| Compound | Space group | Case | Functional | Remark | Result | experimental value |
|---|---|---|---|---|---|---|
| HfNbN2 | P4/mmm | - | DFT (PBE) | doubtful | mean Fermi velocity ⟨vF⟩ 8.396 10⁵ m/s | - |
| Nb4CrN5 | C2/m | - | r2SCAN meta-GGA | - | DOS near EF (about ±0.2 eV) 0.425 states/eV per atom; spin polarization ratio near the Fermi energy 4.65 %; maximum site-projected spin moment 2.329 μB | - |
| SrMgGe | F-43m | - | DFT (PBEsol) | - | theoretical density 3.605 g/cm^3; average nearest-neighbor distance 3.022 angstrom; unit cell dimension a 6.980 angstrom; average nearest-neighbor distance at the 4-coordinate Sr site 3.022 angstrom | - |
| Hf3Sb2S3 | P-62m | - | MACE-MPA-0 (machine-learned potential) | - | volume per atom 22.5 A^3/atom | - |
| GeZrO3 | Amm2 | - | DFT (PBE) | - | directionally averaged hole effective mass (harmonic mean) 0.869 m0 | - |
| ordered In0.5Ga1.5O3 | Cm | (001) plane strained biaxially by +1.5% | PBE+D4 | - | calculated electronic band gap 1.39 eV | In0.5Ga1.5O3 (alloy, monoclinic beta-Ga2O3 type (dominant), C2/m): band gap 4.55 eV (film) |
| MgCr4O8 | F-43m | - | DFT (PBE) | - | volume per atom 11.1 A^3/atom | - |
| AlB4N5 | R3m | - | GFN1-xTB (tight binding) | - | elastic stiffness constant C13 120.2 GPa; elastic stiffness constant C33 653.0 GPa; elastic stiffness constant C44 172.2 GPa; ν_VRH 0.209; Vickers hardness (empirical model) 31.87 GPa; vL (polycrystal) 13.07 km/s | - |